DFT results

PET-OMat-S+D3(BJ) (machine-learned potential) predicts that ordered In0.75Ga0.25S (P3m1) has a formation energy of -0.61 eV per atom.
PBE+U predicts that BaLa2MnO5 (I4/mcm) has a formation energy of -3.22 eV per atom.
r2SCAN+rVV10 gives GeSb2S4 (R3m) (remark: doubtful: it includes the strain energy of another functional's geometry) a formation energy of -0.25 eV per atom.
DFT (PBE) predicts that KHgBr3 (R-3c) has a formation energy of -1.06 eV per atom. In experiments on KHgBr3 (phase not stated), the formation enthalpy is -550.2 kJ/mol, or -1.1405 eV/atom.
DFT (r2SCAN) predicts that SrSnO3 (Imma) (remark: doubtful: it includes the strain energy of another functional's geometry) has a formation energy of -2.47 eV per atom.
DFT (r2SCAN) predicts that Sr3Ga (Fm-3m) has a formation energy of 0.00 eV per atom.
PBE+D4 predicts that GaBP2 (R3m) has a formation energy of -0.20 eV per atom.
rev-vdW-DF2 predicts that GeSSe (P3m1) has a formation energy of -0.23 eV per atom.
PET-OMat-S+D3(BJ) (machine-learned potential) predicts that ordered Si0.5Ge2.5P4 (Cc) has a formation energy of 0.13 eV per atom.
DFT (PBE) gives HfTiWN3 (P3m1) a formation energy of -1.09 eV per atom.
PET-OMAD-S (machine-learned potential) predicts that AuCuSn2 (P-3m1) has a formation energy of -0.15 eV per atom.
DFT (PBEsol) gives TaC (P3m1) a formation energy of -0.04 eV per atom. When TaC (Fm-3m) is measured, the formation enthalpy is -144.1 kJ/mol (compiled thermochemical value).
DFT (PBE) gives ordered Ta1.5Nb0.5O5 (Pmm2) a formation energy of -2.77 eV per atom.
DFT (PBEsol) gives Cr3MnGaAl (P4mm) a formation energy of -0.13 eV per atom.
MACE-MPA-0 (machine-learned potential) gives Zr3SiO8 (Cmmm) a formation energy of -3.21 eV per atom.
DFT (LDA) gives AlGaMgO4 (R3m) a formation energy of -2.62 eV per atom.
DFT (PBE) predicts that Al7P3As4 (C2) has a formation energy of -0.55 eV per atom.
PBEsol+D3(BJ) predicts that AgCu2Sn (R3m) (remark: doubtful: it includes the strain energy of another functional's geometry) has a formation energy of 0.05 eV per atom.
DFT (PBE) gives Y3Al5N8 (Cm) (remark: doubtful: it includes the strain energy of another functional's geometry) a formation energy of -1.42 eV per atom.
DFT (PBEsol) predicts that LiSb2 (Cmcm) has a formation energy of -0.21 eV per atom.
DFT (PBE) predicts that Mn2OsC2 (P4/mbm) has a formation energy of 0.41 eV per atom.
DFT (r2SCAN) gives PbTaO3 (Pm-3m) a formation energy of -2.28 eV per atom.
DFT (LDA) gives ReTe2 (P63/mmc) a formation energy of 0.18 eV per atom.
SevenNet-l3i5 (machine-learned potential) gives ZnAl6SnN8 (Pm) a formation energy of -1.05 eV per atom.
DFT (PBE) gives VN (P63/mmc) a formation energy of -1.08 eV per atom. Experiment gives VN (B1, Fm-3m) a formation enthalpy of -217.3 kJ/mol.
DFT (LDA) predicts that Pd2CoNiGe2 (P-6m2) (remark: doubtful: it includes the strain energy of another functional's geometry) has a formation energy of -0.31 eV per atom.
PW91 gives Pb2YBiO6 (P4/mmm) (remark: doubtful: it includes the strain energy of another functional's geometry) a formation energy of -1.48 eV per atom.
DFT (LDA) predicts that CaGaSnH (P3m1) has a formation energy of -0.49 eV per atom.
PET-OMat-S (machine-learned potential) predicts that Ti3C2Cr (P6_3/mmc) has a formation energy of -0.50 eV per atom.
PBE+U gives Na2Li3CrF8 (R-3m) a formation energy of -3.09 eV per atom.
DFT (PBEsol) predicts that AsZrN2Cl (I-4m2) has a formation energy of -0.36 eV per atom.
DFT (PBE) gives PtGe2 (Pnnm) a formation energy of -0.34 eV per atom.